DFT results

[optPBE-vdW] AlInScY in P4mm, tetragonal, Hg replacing In (Hg_In), site fraction 1/8: DOS near EF (about ±0.4 eV) = 0.648 states/eV per atom
[r²SCAN] Nb5AsTe2 in P1, triclinic, middle one of the dopant pairs: DOS near EF (about ±0.4 eV) = 0.576 states/eV per atom, pair association energy (negative favors association) = -0.556 eV
[PBEsol] Heusler AlCo2Ta: DOS near EF (about ±0.4 eV) = 0.553 states/eV per atom, spin polarization near the Fermi level = -5.75 %, largest single-site spin moment (m_max) = 0.978 μ_B; vs experimental value: ordered moment = 0.75 μB (for Co)
[MS1] Bi3Hf2Cu in P-4m2, tetragonal, As replacing Bi (As_Bi) (8-fold site), site fraction 1/12: DOS near EF (about ±0.4 eV) = 0.567 states/eV per atom